Calculated properties

Q: What does r2SCAN meta-GGA give for monoclinic Pt₂AuSe₆ (C2/m, #12)?
A: The mass density is 8.97 g/cc, the energy relative to competing phases is 72 meV atom⁻¹, the E_coh per atom is 3.58 eV/atom and the N(E_F) is 0.43 per eV per atom.

Q: What does r2SCAN+rVV10 give for orthorhombic Pd₃Cu₂Au₄Sn (Pmmm, #47)?
A: The enthalpy of formation is -0.23 eV/atom.

Q: What does r2SCAN meta-GGA give for hexagonal Nb₂PtC (P6₃/mmc, #194)?
A: The mass density is 11.39 g/cc, the energy relative to competing phases is 112 meV atom⁻¹, the E_coh per atom is 7.14 eV/atom and the N(E_F) is 0.77 per eV per atom.

Q: What does r2SCAN meta-GGA give for the (10-11) surface plane of rhombohedral Ba₄CaZnSe₂O₁₂ (R-3m, #166) (remark: may be polar)?
A: The surface formation energy is 1.05 J/m^2.

Q: What does RPBE give for the (0001) surface of Pt4Cu3Au12 (P63/m) (slab: large)?
A: The DFT (RPBE) adsorption energy for H* is -0.36 eV, the DFT (RPBE) adsorption energy for S* is -0.78 eV and the RPBE adsorption energy difference E_ads(H) − E_ads(S) is 0.42 eV.

Q: What does DFT (PBEsol) give for orthorhombic Zn₂Ta₃O₅N₃ (Cmc2₁, #36)?
A: The bulk elastic modulus is 153 GPa.

Q: What does r2SCAN meta-GGA give for monoclinic Mg₂₉Hf₆BiN₄ (P2/m, #10)?
A: The mass density is 4.11 g/cc, the energy relative to competing phases is 32 meV atom⁻¹, the E_coh per atom is 3.12 eV/atom and the N(E_F) is 0.35 per eV per atom.

Task: estimate the r2SCAN meta-GGA result for orthorhombic Ti₂Os₃Si (Cmcm, #63).
Answer: cell volume per atom 13.9 Å³/atom

Q: What does HSE06 hybrid DFT give for Bi2O3 (Pa-3) (no spin)?
A: The calculated energy band gap is 4.02 eV.
Experimentally, Bi2O3 (α, monoclinic, P21/c) has a band gap of 2.85 eV.

Q: What does r2SCAN, against HSE06's band edges give for a lithium-for-zinc substitution in orthorhombic ZnGa₂GeN₄ (Pmn2₁, #31)?
A: The acceptor level above the VBM is 0.44 eV and the depth of the defect's deepest level from the nearer band edge is 0.44 eV.

Q: What does DD-RSH-CAM give for BaAlGeN3 (Cc)?
A: The calculated E_g (DD-RSH-CAM) is 4.66 eV.

Q: What does r2SCAN meta-GGA give for tetragonal ZrSiSb (I4/mmm, #139)?
A: The G-modulus is 78 GPa and the elastic modulus is 189 GPa.

Q: What does r2SCAN+rVV10 give for the (032) surface of NaBa4AgAs2Te2 (Pmmn)?
A: The surface formation energy is 0.64 J/m^2.

Q: What does HSE06 hybrid DFT give for tetragonal KNaMgGeO₄ (I-4, #82)?
A: The enthalpy of formation is -2.06 eV/atom.

Q: What does r2SCAN meta-GGA give for the (100) surface plane of monoclinic Sr₇Nb₂O₁₂ (P2/c, #13)?
A: The r²SCAN adsorption energy E_ads of molecularly adsorbed H₂ is -0.11 eV.

Q: What does r2SCAN meta-GGA give for tetragonal KPt₄Si₄ (I422, #97)?
A: The mass density is 9.36 g/cc, the E_coh per atom is 5.25 eV/atom and the N(E_F) is 0.319 per eV per atom.
In experiments on KPt4Si4 (tetragonal, I4/mcm), the density is 9.34 g/cm³ (directly measured, not X-ray density).

Task: estimate the RPBE result for the (112) surface plane of tetragonal Li₂PrGe₂ (I4/mmm, #139).
Answer: RPBE E_ads(N₂, molecular) -0.19 eV

Task: estimate the r2SCAN meta-GGA result for the (0001) surface plane of hexagonal ThAg₃₅ (P-6m2, #187).
Answer: surface formation energy 0.89 J/m^2

Q: What does HSE06 hybrid DFT give for X1-Y₂SiO₅?
A: The calculated min. direct gap is 6.72 eV, the calculated band gap with SOC is 6.54 eV, the mass density is 4.76 g/cc and the energy relative to competing phases is 24 meV atom⁻¹.
As measured, Y2SiO5 (C2/c) has an optical gap of 6.69 eV (8 K). As measured, Y2SiO5 (monoclinic C2/c) has a density of 4.44 g/cm³ (single crystal).

Q: What does r2SCAN+rVV10 give for monoclinic Mg₂ZnBeTe₄ (Pm, #6)?
A: The enthalpy of formation is -0.64 eV/atom.

Task: estimate the r2SCAN meta-GGA result for CdBe4Te5 (Pmn21).
Answer: cell volume per atom 24.8 Å³/atom

Task: estimate the derived from HSE06, and from the study of doping limits (r2SCAN, against HSE06's band edges) result for tetragonal NaZn₂AlTe₄ (I-4, #82).
Answer: energy difference between the n-type and p-type doping limits 0.60 eV

Task: estimate the r2SCAN meta-GGA result for triclinic MoAs₂Se (P-1, #2).
Answer: mass density 6.31 g/cc, E_coh per atom 3.82 eV/atom and N(E_F) 0.116 per eV per atom

Q: What does r2SCAN meta-GGA give for tetragonal Ca₂Be(SeO₄)F₄ (I-4m2, #119)?
A: The enthalpy of formation is -2.85 eV/atom.